Relaxed structures from a DFT study of As on O's site in HfSiO4 (I41/amd)

They can include metastable forms and reference structures, such as a clean host or a free molecule. Learned potentials proposed many of the starting structures, and made any amorphous part.

A periodic cell (AsHf42O167Si42, charge +4, atomic moments summing to 0.7 μB), relaxed in r2SCAN with forces of up to 0.12 eV/Å left:
252
Lattice="-13.1625 0 5.9708 -6.5812 -13.1625 0 3.2906 3.2906 14.927" pbc="T T T"
O -4.513 -8.132 0.315
Si -3.292 -4.931 0.717
O -6.405 -10.171 1.245
O -9.478 -12.73 1.678
As -7.552 -12.471 1.834
O -3.284 -6.141 1.813
O -3.312 -3.744 1.832
Si -6.575 -4.91 2.231
Hf -3.34 -1.747 2.241
Si -5.446 -10.161 2.568
O -5.325 -8.376 2.625
O -7.797 -8.052 2.565
O -5.375 -1.618 2.648
O -1.245 -1.788 2.693
O -11.934 -11.564 3.292
O -5.365 -4.973 3.32
O -7.786 -4.947 3.317
O -7.867 -11.769 3.375
Si -6.655 -8.17 3.672
Hf -9.875 -4.916 3.724
Si -6.597 -1.63 3.729
Hf -9.942 -11.465 3.823
Hf -3.291 -4.943 3.758
O -9.82 -9.417 4.136
O -3.302 -7.051 4.109
O -9.856 -6.996 4.136
O -3.331 -2.869 4.141
O -9.88 -2.846 4.15
O -3.324 -0.428 4.082
O -6.45 -9.719 4.158
O -13.14 -9.469 4.802
O -13.163 -7.045 4.806
O -6.574 -2.859 4.797
O 0.037 -0.493 4.793
O -6.606 -0.419 4.817
O -6.56 -7.12 4.852
Hf -6.558 -11.649 5.191
Si -9.828 -8.203 5.223
Hf -13.158 -4.992 5.186
Hf -6.587 -4.905 5.215
Si -9.867 -1.63 5.226
Si -3.301 -1.625 5.202
Hf -13.205 -11.526 5.256
O -11.091 -11.494 5.642
O -8.653 -11.488 5.625
O -11.091 -4.952 5.63
O -4.517 -4.954 5.624
O -8.652 -4.938 5.626
O -2.088 -4.946 5.616
O -17.784 -11.636 5.66
O -15.318 -11.405 5.706
O -15.242 -8.276 6.306
O -8.583 -8.258 6.27
O -4.543 -8.278 6.266
O -11.045 -8.227 6.298
O -11.092 -1.624 6.309
O -8.659 -1.648 6.315
O -4.508 -1.615 6.288
O -2.068 -1.628 6.262
Si -16.569 -11.556 6.723
Si -9.86 -11.502 6.726
Hf -13.11 -8.261 6.686
Si -9.871 -4.951 6.707
Si -3.298 -4.938 6.705
Hf -13.135 -1.872 6.715
Hf -6.573 -1.637 6.717
Hf -6.561 -8.155 6.832
O -6.558 -10.279 7.008
O -13.148 -10.309 7.127
O -13.173 -6.222 7.12
O -6.587 -6.12 7.129
O -13.155 -3.82 7.12
O -6.584 -3.703 7.106
O -6.598 0.438 7.125
O 0.006 0.441 7.097
O -16.936 -10.274 7.792
O -9.866 -10.287 7.795
O -9.85 -6.171 7.782
O -3.302 -6.162 7.768
O -9.887 -3.73 7.783
O -3.295 -3.713 7.773
O -9.822 0.445 7.829
O -3.277 0.438 7.783
Si -13.142 -11.519 8.215
Si -6.565 -11.474 8.156
Hf -9.865 -8.232 8.224
Hf -3.268 -8.231 8.183
Hf -16.327 -8.121 8.164
Si -13.165 -5.034 8.22
Si -6.589 -4.897 8.207
Hf -9.846 -1.684 8.206
Hf -3.288 -1.636 8.195
O -14.355 -8.275 8.616
O -11.931 -8.25 8.61
O -7.779 -8.22 8.632
O -5.36 -8.207 8.631
O -11.971 -1.674 8.582
O -7.794 -1.648 8.621
O -5.364 -1.626 8.609
O -1.214 -1.637 8.603
O -1.198 1.698 9.242
O -18.43 -11.614 9.258
O -14.38 -11.477 9.269
O -11.932 -11.527 9.291
O -14.392 -4.986 9.277
O -11.948 -4.993 9.283
O -7.805 -4.913 9.281
O -5.37 -4.915 9.271
O 1.223 1.69 9.258
Hf -9.846 -11.513 9.694
Si -13.132 -8.259 9.703
Si -6.571 -8.214 9.722
Hf -9.875 -4.962 9.701
Hf -3.299 -4.913 9.667
Si -13.149 -1.733 9.708
Si -6.573 -1.632 9.699
Si -0.002 -1.631 9.693
Hf -16.352 -11.654 9.81
O -16.499 -9.493 10.068
O -9.865 -9.443 10.114
O -9.87 -7.024 10.111
O -3.283 -6.988 10.079
O -9.89 -2.898 10.103
O -3.296 -2.843 10.098
O -9.864 -0.498 10.127
O -3.274 -0.411 10.097
O -13.147 -9.468 10.781
O -6.573 -9.428 10.793
O -13.165 -7.039 10.771
O -6.587 -6.993 10.781
O -13.132 -2.922 10.79
O -6.573 -2.845 10.777
O -6.592 -0.412 10.774
O 0.008 -0.408 10.767
Si -3.292 -8.205 11.138
Si -16.476 -8.276 11.168
Si -9.879 -8.232 11.199
Hf -13.159 -4.977 11.206
Hf -6.601 -4.909 11.18
Si -9.873 -1.715 11.214
Si -3.29 -1.625 11.178
Hf -6.532 1.64 11.221
Hf 0.015 1.655 11.182
O -17.65 -11.575 11.612
O -15.221 -11.561 11.63
O -11.096 -4.962 11.607
O -8.668 -4.937 11.599
O -4.524 -4.921 11.576
O -2.08 -4.897 11.581
O -4.481 1.654 11.611
O -2.046 1.671 11.598
O 2.079 1.695 11.638
O -15.256 -8.26 12.242
O -4.501 -8.203 12.232
O -11.096 -8.232 12.276
O -8.664 -8.223 12.282
O -11.091 -1.678 12.282
O -8.655 -1.677 12.28
O -4.505 -1.605 12.263
O -2.075 -1.621 12.262
Hf -6.613 -8.207 12.649
Si -3.305 -4.875 12.628
Hf -13.168 -8.239 12.68
Si -9.88 -4.946 12.686
Hf -13.159 -1.682 12.707
Hf -6.581 -1.635 12.685
Hf -0.001 -1.631 12.668
Si -9.864 1.62 12.715
Si -3.26 1.674 12.681
O -13.164 -10.304 13.105
O -6.543 -10.265 13.133
O -13.178 -6.168 13.094
O -6.63 -6.141 13.08
O -13.174 -3.737 13.099
O -6.594 -3.705 13.088
O -6.57 0.434 13.108
O 0.002 0.449 13.1
O -3.293 -6.087 13.73
O -3.325 -3.67 13.722
O -16.448 -10.306 13.759
O -9.854 -10.283 13.771
O -9.875 -6.158 13.772
O -9.881 -3.73 13.768
O -9.866 0.414 13.791
O -3.263 0.463 13.768
Hf -3.301 -8.116 14.025
Hf -9.902 -8.218 14.187
Si -13.174 -4.951 14.176
Si -6.62 -4.924 14.154
Hf -9.868 -1.657 14.191
Hf -3.291 -1.582 14.152
Si -6.587 1.647 14.192
Si 0.022 1.659 14.184
O -5.351 -8.054 14.523
O -14.382 -8.227 14.579
O -11.956 -8.224 14.59
O -7.806 -8.245 14.621
O -11.948 -1.64 14.587
O -7.794 -1.628 14.591
O -5.353 -1.629 14.598
O -1.215 -1.631 14.574
O -14.39 -4.94 15.25
O -5.389 -4.947 15.222
O -11.959 -4.943 15.256
O -7.809 -4.932 15.263
O 1.246 1.586 15.276
O -7.802 1.651 15.278
O -5.368 1.657 15.265
O -1.184 1.686 15.29
Hf -3.344 -4.818 15.542
Si -6.561 -8.111 15.61
Si -13.171 -8.219 15.668
Hf -9.896 -4.934 15.663
Si -6.58 -1.619 15.667
Hf -9.871 1.649 15.688
Hf -3.308 1.669 15.666
O -16.447 -9.429 16.056
O -9.904 -9.437 16.093
O -9.887 -7.007 16.1
O -9.876 -2.86 16.084
O -3.246 -2.832 16.069
O -9.873 -0.414 16.109
O -3.278 -0.4 16.09
O -13.17 -2.845 16.745
O -6.591 -2.843 16.742
O -13.168 -9.426 16.762
O -13.17 -7.005 16.753
O -6.59 -7.014 16.787
O -6.582 -0.414 16.761
Hf -13.17 -4.918 17.146
Hf -6.618 -4.884 17.146
Si -9.893 -8.224 17.172
Si -9.873 -1.645 17.163
Hf -6.589 1.658 17.174
O -11.098 -4.956 17.576
O -8.655 -4.942 17.578
O -8.659 1.725 17.631
O -4.518 1.657 17.579
O -15.256 -8.194 18.223
O -8.657 -1.662 18.247
O -11.091 -8.216 18.284
O -11.084 -1.652 18.25
Hf -13.161 -8.214 18.632
Si -9.879 -4.962 18.644
Si -9.879 1.707 18.707
O -13.22 -6.156 19.077
O -13.132 -3.711 19.055
O -6.557 2.892 19.092
O -9.852 0.432 19.741
O -9.916 2.898 19.867
Si -13.174 -4.923 20.133
O -11.934 -1.642 20.563

A periodic cell (AsHf16O63Si16, charge +4, net moment 1 μB), relaxed in HSE06 with forces of up to 0.15 eV/Å left:
96
Lattice="6.5812 -6.5812 5.9708 6.5812 6.5812 5.9708 -6.5812 -6.5812 5.9708" pbc="T T T"
O 1.173 -1.649 2.612
O -1.244 -1.796 2.685
Si 0.001 -1.735 3.734
Hf 3.377 1.525 3.836
O 3.203 -2.887 4.124
O 3.292 -0.492 4.16
O 0.032 -2.924 4.822
O 0.02 -0.513 4.8
Si 3.256 -1.709 5.229
Hf -0.042 -4.944 5.259
O 4.506 -4.799 5.544
O -4.616 -5.069 5.645
O 2.093 1.581 5.643
O 2.057 -5.01 5.669
O -2.162 -4.827 5.707
O 4.526 1.594 5.679
O 2.068 -1.683 6.33
O 4.484 -1.728 6.28
Si 3.31 -4.863 6.648
Hf 6.532 -1.585 6.615
Si -3.414 -4.967 6.721
Hf 0.02 -1.658 6.732
Si 3.288 1.591 6.736
Hf 6.599 4.741 6.723
O -0.049 -6.126 7.142
O 0.014 -3.71 7.147
O 6.623 0.405 7.135
O 6.762 -3.628 7.236
O 6.576 2.784 7.152
O 3.707 -6.18 7.633
O -3.224 -6.125 7.824
As 5.605 -5.877 7.788
O 3.274 -3.772 7.83
O 3.278 0.398 7.818
O 3.29 2.807 7.807
Hf 3.269 -8.352 8.205
Hf -3.305 -8.236 8.207
Si 0 -4.912 8.219
Hf 3.267 -1.648 8.221
Si 6.566 1.576 8.248
O -1.222 -8.236 8.622
O 1.205 -8.175 8.617
Si 7.718 -3.593 8.551
O 7.833 -1.805 8.594
O 5.366 -1.494 8.553
O -1.19 -1.632 8.658
O 1.214 -1.576 8.671
O 5.307 -5.207 9.324
O 1.23 -5.003 9.269
O 7.896 -5.048 9.253
O -1.206 -4.856 9.296
O 5.355 1.581 9.33
O 7.772 1.557 9.323
Si 6.514 -1.61 9.644
Si -0.012 -8.185 9.685
Hf 3.277 1.618 9.71
Hf 9.844 1.649 9.666
Hf 3.243 -4.909 9.784
Si 0.016 -1.588 9.759
O 3.215 -9.461 10.125
O 3.289 -7.027 10.05
O 6.731 -3.153 10.115
O 9.812 -2.899 10.076
O 3.319 -2.848 10.118
O 9.896 -0.455 10.108
O 3.315 -0.426 10.144
O 0.014 -9.395 10.757
O -0.056 -6.977 10.751
O 0.052 -2.857 10.786
O 6.587 -0.574 10.84
O -0.045 -0.401 10.899
Hf -0.01 -11.427 11.006
Hf 6.605 -5.074 11.13
Si 3.269 -8.213 11.171
Hf 0.014 -4.94 11.201
Si 9.868 -1.691 11.178
Si 3.309 -1.641 11.209
O 2.083 -4.92 11.612
O 4.516 -4.907 11.597
O 4.496 -8.261 12.267
O 2.07 -8.129 12.254
O 4.54 -1.696 12.261
O 8.658 -1.667 12.275
O 11.097 -1.746 12.255
O 2.088 -1.623 12.285
Si 3.309 -4.903 12.678
Hf 6.58 -1.591 12.783
O 6.607 -3.696 12.949
O 6.569 -6.145 13.054
O 2.8 -10.279 13.77
O 3.306 -6.122 13.755
O 3.259 -3.712 13.762
Hf 3.407 -8.117 14.14
Si 6.577 -4.886 14.069
O 5.37 -4.881 15.165
O 7.769 -4.885 15.19

A periodic cell (AsHf16O63Si16, charge +7), relaxed in HSE06 with forces of up to 0.15 eV/Å left:
96
Lattice="6.5812 -6.5812 5.9708 6.5812 6.5812 5.9708 -6.5812 -6.5812 5.9708" pbc="T T T"
O -1.189 -1.267 2.507
O 1.231 -1.719 2.643
Si 0.016 -1.58 3.701
Hf 3.317 1.636 3.728
O 3.366 -2.913 4.129
O 3.3 -0.456 4.118
O -0.13 -2.851 4.682
O -0.004 -0.421 4.813
Hf -0.033 -4.948 5.167
Si 3.291 -1.674 5.189
O 2.079 -4.878 5.523
O -4.465 -4.959 5.627
O -2.05 -4.928 5.647
O 4.532 1.608 5.614
O 2.114 1.697 5.667
O 4.624 -5.093 6.053
O 2.052 -1.668 6.239
O 4.492 -1.69 6.281
O 6.615 -6.411 6.591
Hf -0.015 -1.653 6.615
Si -3.262 -4.936 6.734
Si 3.107 -4.794 6.697
Hf 6.58 -1.565 6.681
Si 3.348 1.631 6.712
Hf 6.887 4.664 6.747
O 0.061 -6.124 7.108
O 0.032 -3.686 7.117
O 6.625 0.438 7.063
O 6.737 -3.668 7.157
O 6.464 2.798 7.176
As 5.047 -6.367 7.296
O 3.276 -6.2 7.694
O -3.224 -6.165 7.783
O -3.34 -3.728 7.814
O 3.134 -3.712 7.835
O 3.256 0.439 7.792
O 3.433 2.845 7.794
Hf -3.22 -8.21 8.218
Si -0.002 -4.919 8.174
Hf 3.314 -1.599 8.153
Si 6.555 1.554 8.212
Hf 3.127 -8.403 8.294
O 5.362 -1.489 8.52
O -1.202 -8.178 8.616
Si 6.684 -4.259 8.63
O -1.246 -1.683 8.595
O 1.239 -1.671 8.613
O 7.8 -1.59 8.578
O 1.177 -8.227 8.658
O 5.307 -5.231 8.673
O 7.81 -5.14 9.31
O 1.202 -4.902 9.278
O -1.184 -4.814 9.274
O 5.378 1.493 9.309
O 7.775 1.598 9.253
Si -0.008 -2.161 9.393
Hf 9.822 1.645 9.532
Si 6.551 -1.635 9.586
Si -0.042 -8.17 9.716
Hf 3.208 -4.895 9.742
Hf 3.334 1.589 9.719
O 6.411 -3.268 9.993
O 3.297 -9.45 10.11
O 3.28 -7.021 10.053
O 3.406 -2.864 10.073
O 3.318 -0.444 10.105
O 9.844 -0.372 10.097
O 9.933 -2.828 10.158
O -0.034 -9.364 10.798
O -0.015 -6.963 10.757
O 0.025 -2.774 10.829
O 6.617 -0.662 10.846
Hf 0.161 -11.292 11.162
Si 3.292 -8.204 11.179
Hf -0.015 -4.991 11.188
Si 3.42 -1.663 11.153
Si 9.844 -1.577 11.167
Hf 6.699 -5.053 11.361
O 4.553 -4.953 11.478
O 2.098 -4.866 11.583
O 2.07 -8.204 12.233
O 4.503 -8.213 12.248
O 2.186 -1.677 12.224
O 4.603 -1.705 12.25
O 8.685 -1.736 12.301
O 11.156 -1.31 12.26
Si 3.364 -4.925 12.611
Hf 6.588 -1.582 12.781
O 6.567 -3.735 13.093
O 6.588 -6.17 13.157
O 3.352 -6.134 13.694
O 3.357 -3.723 13.707
Hf 3.255 -8.226 14.13
Si 6.566 -4.94 14.226
O 7.807 -4.896 15.282
O 5.417 -4.995 15.397

A periodic cell (AsHf16O63Si16, charge +6, net moment 1 μB), relaxed in HSE06:
96
Lattice="6.5812 -6.5812 5.9708 6.5812 6.5812 5.9708 -6.5812 -6.5812 5.9708" pbc="T T T"
O -1.14 -1.586 2.58
O 1.271 -1.736 2.661
Si 0.042 -1.675 3.722
Hf 3.299 1.627 3.721
O 3.384 -2.91 4.137
O 3.317 -0.459 4.115
O -0.034 -2.9 4.764
O 0 -0.47 4.802
Hf -0.034 -4.97 5.174
Si 3.308 -1.67 5.193
O 2.055 -4.842 5.497
O -4.453 -4.923 5.607
O -2.049 -4.927 5.647
O 4.515 1.629 5.612
O 2.096 1.669 5.657
O 4.564 -5.022 6.042
O 2.072 -1.643 6.247
O 4.508 -1.678 6.284
O 6.619 -6.412 6.454
Hf 0.003 -1.667 6.628
Si -3.264 -4.934 6.725
Si 3.035 -4.767 6.714
Hf 6.595 -1.571 6.668
Si 3.328 1.637 6.706
Hf 6.835 4.673 6.799
O 0.051 -6.127 7.12
O 6.595 0.422 7.062
O 6.511 2.763 7.142
O 0.027 -3.689 7.156
O 6.745 -3.665 7.168
As 5.039 -6.277 7.263
O 3.082 -6.11 7.71
O -3.242 -6.165 7.771
O -3.339 -3.729 7.803
O 3.093 -3.653 7.825
O 3.268 0.447 7.79
O 3.387 2.845 7.788
Hf -3.211 -8.219 8.209
Si -0.018 -4.927 8.193
Hf 3.325 -1.584 8.17
Si 6.561 1.544 8.203
Hf 3.203 -8.363 8.252
O 5.376 -1.504 8.535
O -1.18 -8.184 8.615
O 1.211 -8.23 8.643
O -1.24 -1.689 8.612
O 1.242 -1.638 8.628
O 7.809 -1.553 8.565
Si 6.672 -4.209 8.662
O 5.269 -5.089 8.767
O 7.782 1.567 9.237
O 7.788 -5.142 9.298
O 1.17 -4.864 9.306
O -1.207 -4.847 9.282
O 5.383 1.518 9.301
Si 0.005 -2.137 9.42
Hf 9.824 1.641 9.546
Si 6.575 -1.603 9.593
Si -0.004 -8.166 9.701
Hf 3.198 -4.891 9.723
Hf 3.335 1.614 9.705
O 3.322 -7.014 10.037
O 6.487 -3.216 10.042
O 3.31 -9.44 10.092
O 3.395 -2.854 10.083
O 9.882 -2.844 10.114
O 3.317 -0.431 10.118
O 9.862 -0.383 10.109
O 0.008 -6.963 10.747
O -0.017 -9.354 10.792
O 0.026 -2.762 10.847
O 6.619 -0.627 10.849
Hf 0.172 -11.288 11.141
Si 3.315 -8.201 11.16
Hf -0.019 -4.986 11.194
Si 3.397 -1.656 11.167
Si 9.842 -1.613 11.156
Hf 6.674 -5.093 11.334
O 4.55 -4.95 11.484
O 2.1 -4.891 11.585
O 2.09 -8.196 12.217
O 4.518 -8.224 12.243
O 2.17 -1.684 12.245
O 4.598 -1.696 12.249
O 11.115 -1.448 12.25
O 8.664 -1.745 12.275
Si 3.361 -4.931 12.613
Hf 6.601 -1.596 12.784
O 6.58 -6.177 13.145
O 6.562 -3.747 13.077
O 3.364 -6.138 13.698
O 3.361 -3.733 13.714
Hf 3.268 -8.224 14.121
Si 6.565 -4.945 14.209
O 7.804 -4.911 15.267
O 5.421 -4.995 15.387

A periodic cell (AsHf16O63Si16, charge +7), relaxed in DD-RSH-CAM:
96
Lattice="6.5812 -6.5812 5.9708 6.5812 6.5812 5.9708 -6.5812 -6.5812 5.9708" pbc="T T T"
O -1.181 -1.26 2.5
O 1.22 -1.707 2.64
Si 0.016 -1.568 3.696
Hf 3.322 1.64 3.731
O 3.356 -2.899 4.125
O 3.3 -0.461 4.118
O -0.126 -2.831 4.679
O -0.003 -0.421 4.811
Hf -0.032 -4.935 5.169
Si 3.288 -1.671 5.187
O 2.095 -4.882 5.535
O -4.455 -4.952 5.632
O -2.056 -4.93 5.647
O 4.526 1.616 5.619
O 2.124 1.686 5.675
O 4.623 -5.104 6.07
O 2.059 -1.665 6.237
O 4.481 -1.69 6.275
O 6.599 -6.427 6.575
Hf -0.018 -1.658 6.61
Si -3.257 -4.935 6.734
Si 3.118 -4.805 6.705
Hf 6.582 -1.559 6.682
Si 3.349 1.633 6.717
Hf 6.901 4.659 6.744
O 0.056 -6.117 7.103
O 0.03 -3.7 7.113
O 6.62 0.445 7.07
O 6.739 -3.671 7.159
O 6.487 2.791 7.175
As 5.046 -6.377 7.293
O 3.294 -6.198 7.704
O -3.226 -6.154 7.784
O -3.33 -3.735 7.814
O 3.143 -3.726 7.837
O 3.27 0.446 7.792
O 3.418 2.84 7.794
Hf 3.314 -1.598 8.15
Hf -3.216 -8.205 8.217
Si -0.001 -4.922 8.171
Si 6.559 1.558 8.212
Hf 3.111 -8.406 8.3
O 5.366 -1.495 8.512
O -1.198 -8.175 8.621
Si 6.679 -4.267 8.623
O -1.237 -1.705 8.584
O 1.231 -1.693 8.602
O 7.792 -1.595 8.575
O 1.164 -8.221 8.659
O 5.326 -5.245 8.652
O 7.808 -5.115 9.322
O 1.195 -4.907 9.272
O -1.172 -4.822 9.272
O 5.389 1.509 9.308
O 7.766 1.599 9.259
Si -0.007 -2.158 9.393
Hf 9.816 1.647 9.526
Si 6.546 -1.651 9.573
Si -0.045 -8.169 9.718
Hf 3.338 1.586 9.722
Hf 3.2 -4.892 9.753
O 6.398 -3.275 9.966
O 3.29 -9.441 10.111
O 3.275 -7.03 10.056
O 3.4 -2.858 10.079
O 3.322 -0.453 10.106
O 9.844 -0.377 10.097
O 9.928 -2.813 10.164
O -0.029 -9.354 10.797
O -0.018 -6.973 10.759
O 0.026 -2.765 10.821
O 6.607 -0.696 10.838
Hf 0.173 -11.279 11.168
Si 3.29 -8.206 11.179
Hf -0.017 -5 11.19
Si 3.42 -1.663 11.153
Si 9.838 -1.568 11.17
Hf 6.708 -5.055 11.376
O 4.545 -4.953 11.486
O 2.104 -4.873 11.583
O 2.078 -8.204 12.234
O 4.494 -8.21 12.243
O 2.195 -1.679 12.223
O 4.592 -1.701 12.252
O 8.688 -1.72 12.304
O 11.139 -1.296 12.264
Si 3.36 -4.925 12.612
Hf 6.579 -1.574 12.784
O 6.574 -3.741 13.1
O 6.59 -6.163 13.164
O 3.346 -6.125 13.693
O 3.347 -3.731 13.706
Hf 3.254 -8.227 14.128
Si 6.571 -4.939 14.232
O 7.802 -4.903 15.288
O 5.423 -4.982 15.394

A periodic cell (AsHf16O63Si16, charge +6, net moment 1 μB), relaxed in DD-RSH-CAM with forces of up to 0.21 eV/Å left:
96
Lattice="6.5812 -6.5812 5.9708 6.5812 6.5812 5.9708 -6.5812 -6.5812 5.9708" pbc="T T T"
O -1.126 -1.635 2.592
O 1.269 -1.731 2.667
Si 0.045 -1.684 3.726
Hf 3.305 1.632 3.723
O 3.378 -2.899 4.132
O 3.317 -0.462 4.115
O -0.017 -2.898 4.773
O 0.003 -0.48 4.8
Hf -0.032 -4.969 5.178
Si 3.307 -1.667 5.19
O 2.065 -4.842 5.503
O -4.444 -4.923 5.613
O -2.052 -4.93 5.645
O 4.512 1.636 5.617
O 2.108 1.658 5.666
O 4.554 -5.027 6.067
O 2.082 -1.641 6.245
O 4.501 -1.677 6.276
O 6.587 -6.403 6.464
Hf 0.004 -1.682 6.624
Si -3.257 -4.934 6.724
Si 3.029 -4.763 6.723
Hf 6.595 -1.562 6.668
Si 3.333 1.64 6.71
Hf 6.83 4.674 6.812
O 0.047 -6.123 7.12
O 6.593 0.428 7.065
O 6.539 2.755 7.136
O 0.027 -3.706 7.155
O 6.751 -3.661 7.166
As 5.022 -6.26 7.26
O 3.086 -6.089 7.718
O -3.242 -6.152 7.774
O -3.33 -3.736 7.8
O 3.093 -3.653 7.826
O 3.281 0.456 7.792
O 3.378 2.841 7.788
Hf -3.211 -8.213 8.208
Si -0.018 -4.932 8.194
Hf 3.323 -1.58 8.168
Si 6.566 1.547 8.2
Hf 3.209 -8.364 8.252
O 5.376 -1.504 8.523
O -1.172 -8.183 8.621
O 1.206 -8.224 8.644
O -1.234 -1.712 8.6
O 1.23 -1.662 8.617
O 7.8 -1.557 8.561
O 5.278 -5.098 8.723
Si 6.668 -4.211 8.652
O 7.775 1.566 9.238
O 7.78 -5.119 9.312
O -1.198 -4.854 9.282
O 1.164 -4.869 9.304
O 5.396 1.532 9.297
Si 0.002 -2.134 9.421
Hf 9.818 1.642 9.536
Si 6.567 -1.617 9.578
Si 0.001 -8.164 9.701
Hf 3.191 -4.886 9.73
Hf 3.343 1.612 9.707
O 3.322 -7.022 10.037
O 6.465 -3.223 10.01
O 3.301 -9.434 10.094
O 3.385 -2.847 10.093
O 9.875 -2.83 10.118
O 3.315 -0.439 10.12
O 9.859 -0.387 10.104
O 0.009 -6.969 10.748
O -0.006 -9.345 10.788
O 0.023 -2.748 10.844
O 6.608 -0.657 10.839
Hf 0.19 -11.277 11.144
Si 3.315 -8.202 11.158
Hf -0.019 -4.988 11.194
Si 3.388 -1.654 11.173
Si 9.834 -1.606 11.158
Hf 6.687 -5.101 11.352
O 4.55 -4.953 11.486
O 2.112 -4.899 11.582
O 2.1 -8.193 12.216
O 4.513 -8.222 12.236
O 2.167 -1.676 12.247
O 11.097 -1.431 12.247
O 4.584 -1.692 12.253
O 8.664 -1.732 12.275
Si 3.364 -4.931 12.61
Hf 6.597 -1.589 12.787
O 6.569 -3.756 13.085
O 6.585 -6.176 13.155
O 3.363 -6.131 13.694
O 3.357 -3.741 13.709
Hf 3.265 -8.229 14.118
Si 6.57 -4.946 14.216
O 7.803 -4.917 15.272
O 5.428 -4.986 15.387

A periodic cell (AsHf16O63Si16, charge +4, net moment 1 μB), relaxed in DD-RSH-CAM with forces of up to 0.23 eV/Å left:
96
Lattice="6.5812 -6.5812 5.9708 6.5812 6.5812 5.9708 -6.5812 -6.5812 5.9708" pbc="T T T"
O 1.164 -1.665 2.612
O -1.242 -1.802 2.69
Si 0 -1.739 3.731
Hf 3.379 1.524 3.842
O 3.212 -2.877 4.125
O 3.29 -0.497 4.159
O 0.028 -2.916 4.822
O 0.022 -0.521 4.79
Si 3.259 -1.705 5.227
Hf -0.039 -4.939 5.262
O 4.499 -4.801 5.537
O -4.612 -5.056 5.64
O 2.067 -4.999 5.669
O -2.176 -4.834 5.712
O 2.104 1.575 5.652
O 4.519 1.59 5.683
O 2.078 -1.681 6.324
O 4.478 -1.717 6.276
Si 3.315 -4.854 6.64
Hf 6.533 -1.586 6.614
Si -3.425 -4.962 6.723
Hf 0.025 -1.658 6.729
Si 3.291 1.586 6.74
Hf 6.595 4.73 6.717
O -0.038 -6.116 7.141
O 0.008 -3.716 7.148
O 6.623 0.41 7.141
O 6.776 -3.607 7.242
O 6.572 2.772 7.154
O 3.718 -6.167 7.621
O -3.245 -6.114 7.822
As 5.575 -5.881 7.79
O 3.276 -3.777 7.823
O 3.284 0.404 7.821
O 3.294 2.794 7.81
Hf 3.268 -8.367 8.206
Hf -3.306 -8.234 8.207
Si 0.001 -4.911 8.218
Hf 3.269 -1.645 8.219
Si 6.566 1.575 8.249
Si 7.722 -3.581 8.546
O -1.212 -8.225 8.623
O 1.194 -8.183 8.619
O 7.835 -1.813 8.606
O 5.376 -1.496 8.554
O -1.181 -1.631 8.653
O 1.208 -1.589 8.668
O 5.298 -5.22 9.33
O 1.221 -4.995 9.269
O 7.909 -5.011 9.272
O -1.198 -4.871 9.293
O 5.366 1.581 9.334
O 7.764 1.562 9.323
Si 6.515 -1.618 9.642
Si -0.013 -8.187 9.687
Hf 3.28 1.615 9.715
Hf 9.845 1.651 9.67
Hf 3.235 -4.901 9.794
Si 0.017 -1.597 9.752
O 3.219 -9.451 10.126
O 3.284 -7.034 10.05
O 6.718 -3.152 10.102
O 9.825 -2.891 10.085
O 3.318 -2.838 10.123
O 9.893 -0.462 10.111
O 3.312 -0.434 10.146
O 0.007 -9.393 10.752
O -0.048 -6.988 10.752
O 0.045 -2.854 10.785
O 6.586 -0.592 10.837
O -0.037 -0.415 10.882
Hf -0.011 -11.432 10.995
Hf 6.61 -5.077 11.124
Si 3.268 -8.21 11.171
Hf 0.01 -4.945 11.198
Si 9.87 -1.689 11.18
Si 3.308 -1.639 11.211
O 2.089 -4.917 11.618
O 4.503 -4.909 11.602
O 4.487 -8.252 12.265
O 2.079 -8.126 12.252
O 4.528 -1.687 12.265
O 8.668 -1.669 12.277
O 11.089 -1.749 12.257
O 2.094 -1.634 12.284
Si 3.307 -4.903 12.683
Hf 6.579 -1.585 12.787
O 6.604 -3.703 12.95
O 6.573 -6.135 13.048
O 2.793 -10.279 13.769
O 3.304 -6.112 13.758
O 3.26 -3.72 13.765
Hf 3.41 -8.11 14.145
Si 6.579 -4.888 14.065
O 5.382 -4.885 15.158
O 7.762 -4.887 15.184
